Calculated properties

At the MS-PBEl level, Ag1 Pt6 Zr1 (No. 123) (-1.2% biaxial strain in the (001) plane) shows a V/N of 15.5 Å³ per atom.
At the rev-vdW-DF2 level, 1T-niobium disulfide (at 0.5 GPa) shows a V/N of 19.0 Å³ per atom.
At the r²SCAN level, pre-perovskite lead titanate (at 5 GPa) shows a V/N of 13.8 Å³ per atom. Experiment gives PbTiO3 (I4/m) at ambient pressure a volume of 14.65 Å³/atom (293 K, diffraction).
At the r²SCAN level, Lu6O3N2 (C2/m) (+0.75% biaxial strain in the (100) plane) shows a V/N of 14.4 Å³ per atom.
At the PET-OMat-S (machine-learned potential) level, Fe6GaSi (R-3m) shows a V/N of 11.4 Å³ per atom.
According to r²SCAN+rVV10, YFeIrSi2 (I-4m2) (+1% biaxial strain in the (001) plane) has a V/N of 15.7 Å³ per atom.
At the rVV10 level, Pt1 Te6 Ti2 (No. 12) (at 6 GPa) shows a V/N of 25.4 Å³ per atom.
At the r²SCAN+rVV10 level, As1 Ge1 H1 K2 (No. 11) shows a V/N of 25.2 Å³ per atom.